DFT results

| Crystal | Symmetry | Case | Functional | Remark | Result | experimental value |
|---|---|---|---|---|---|---|
| ordered W₀.₇₅Mo₀.₂₅O₃ | I4mm, #107 | -3% biaxial strain in the (001) plane, other dimensions held | PW91 | doubtful: the gap is so narrow that the bands may be inverted | reciprocal of the direction-averaged inverse hole effective mass 1.523 mₑ | - |
| MoK₃Br₆ | Fm-3m, #225 | - | SCAN | - | largest local magnetic moment (spin contribution) 2.469 μ_B | - |
| 1T-HfS2 | P-3m1 | +0.8% biaxial strain in the (0001) plane | GW (G0W0 from LDA) | - | calculated minimum direct band gap 2.861 eV | - |
| rock-salt BaSe | Fm-3m, #225 | at 1 GPa | PBEsol | - | calculated E_g 1.89 eV | BaSe (Fm-3m) at ambient pressure: band gap = 3.6 eV |
| beta-Si₃N₄ | P6₃/m, #176 | - | CHGNet 0.3.0 (machine-learned potential) | - | lowest optical phonon frequency at Γ (imaginary shown as negative) 138.8 1/cm | - |
| NiCo₇Fe₈ | P4/mmm, #123 | +0.5% biaxial strain in the (001) plane | PBE | - | ε_⊥ (normal to the (001) plane) -0.609 % | - |
| GaSe | - | ultrathin sheet, -0.8% biaxial strain in its plane | PET-MAD-S 1.6 (machine-learned potential) | without LO-TO splitting | highest Γ-point phonon frequency 302 1/cm | - |
| ZrAl₂BaO₆ | P4/mmm, #123 | - | revPBE | - | calculated E_g 1.76 eV | - |
| Si₄C₃Ge | Cm, #8 | - | PBEsol | - | density of states N(E) averaged over approximately E_F ± 0.2 eV 0.150 states/eV per atom | - |
| NiPtRu₂ | P4mm, #99 | -2.4% biaxial strain in the (001) plane | PBE | - | density of states N(E) averaged over approximately E_F ± 0.2 eV 1.166 states/eV per atom; Fermi-surface average of v_F 3.889 10⁵ m/s; total energy per atom referenced to zero strain 22.19 meV atom⁻¹; mean in-plane stress (negative in compression) -11.41 GPa | - |
| CoRuSi₄ | R-3m, #166 | - | MACE-MPA-0 (machine-learned potential) | - | volume 14.0 Å³ per atom | - |
| GaLuPAs | Pmm2, #25 | -1.6% biaxial strain in the (010) plane | PBE0@PBE | - | calculated E_g 1.54 eV | - |
| ordered AlP₀.₂As₀.₈ | Cm, #8 | on the lattice of Ga5PAs4 | r²SCAN | - | reciprocal of the direction-averaged inverse hole effective mass 0.292 mₑ | - |
| PtTiS₄ | P2/m, #10 | - | PBE | doubtful: it includes the strain energy of another functional's geometry | formation energy from the elements -0.80 eV/atom | - |
| hexagonal diamond Si | P6₃/mmc, #194 | - | rSCAN | - | CBM effective mass 0.27 mₑ | Si (phase not stated): electron mass = 0.19 m_e (light electrons (smaller of two masses)) |
| AlGa₅As₆ | P3m1, #156 | -2.4% biaxial strain in the (0001) plane | HSE06@PBE | - | calculated minimum direct band gap 1.591 eV | - |